Simulation summary

orthorhombic CdZn3O4 [#38] by HSE06@PBE → calculated direct gap E_g,dir 1.887 eV [measured: CdZn3O4 (alloy, P63mc): band gap = 2.46 eV (film, near-band-edge luminescence)]
tetragonal InS [#140], [110] axis strained by +2.25%, remaining dimensions unchanged by SCAN → calculated direct gap E_g,dir 0.517 eV [measured: unstrained InS (orthorhombic, Pnnm): smallest direct gap = 2.58 eV (single crystal, 10 K, optical absorption)]
HfTiO4 [I-4m2], +1.5% biaxial strain in the (001) plane by PBE0 → calculated direct gap E_g,dir 4.565 eV
trigonal SnSi2Ge3 [#156] by B3LYP → calculated direct gap E_g,dir 1.053 eV